DFT results

At the r2SCAN+D3(BJ) level, Ba₃In₂O₉W in P3̄m1, #164 shows a volume of 14.3 Å3/atom.
At the PBEsol level, ordered Rb₀.₇₅K₀.₂₅H in Cmmm, #65 shows a volume of 25.0 Å3/atom.
According to PBEsol, CuV₅ in P2/m, #10 has a volume of 12.7 Å3/atom.
At the r2SCAN+D3(BJ) level, AsClTe in C2/m, #12 shows a volume of 27.3 Å3/atom.
According to PBEsol, wurtzite aluminium antimonide has a volume of 29.3 Å3/atom. Experiment gives AlSb (F-43m) a volume of 28.86 Å³/atom (diffraction).
At the HSE12s level, La₃MgO in Pm3̄m, #221 shows a volume of 27.0 Å3/atom.
At the PBEsol level, PbCl2 in P21/m (+0.5% biaxial strain in the (100) plane) shows a volume of 29.0 Å3/atom. When unstrained PbCl2 (Pnma) is measured, the volume is 25.91 Å³/atom (diffraction).
At the HSEsol level, α-nickel sulphide in P6₃/mmc, #194 shows a volume of 12.6 Å3/atom. In experiments on NiS (P63/mmc), the volume is 13.71 Å³/atom (300 K, diffraction).
At the rev-vdW-DF2 level, AsMg₂Ni₃ in R3̄m, #166 shows a volume of 13.7 Å3/atom.
According to MS1, ScRhPtZn in F-43m has a volume of 15.1 Å3/atom.
According to r2SCAN+SOC, AlCdCuS₃ in Cm, #8 has a volume of 20.5 Å3/atom.
According to r2SCAN, Mo7Ir in I4/mmm has a volume of 15.5 Å3/atom.